Simulation summary

We ran GW (G₀W₀@PBE) on PbSnO3 (#38) and found that its calculated energy band gap is 2.5 eV. Experimentally, PbSnO3 (Fd-3m) has a band gap of 2.8 eV (powder, UV-vis diffuse reflectance).

We ran HSE06@PBE on Sn2SSe3 (P3m1) (+2% biaxial strain in the (0001) plane, other dimensions held) and found that its calculated energy band gap is 1.1 eV.

When ZnPbSeTe (#156) is calculated with HSE06 hybrid DFT, the calculated energy band gap is 1.2 eV.

When In3Sc2N5 (R-3m) (on the lattice of Lu3Sc2N5) is calculated with vdW-DF-cx, the calculated energy band gap is 1.1 eV.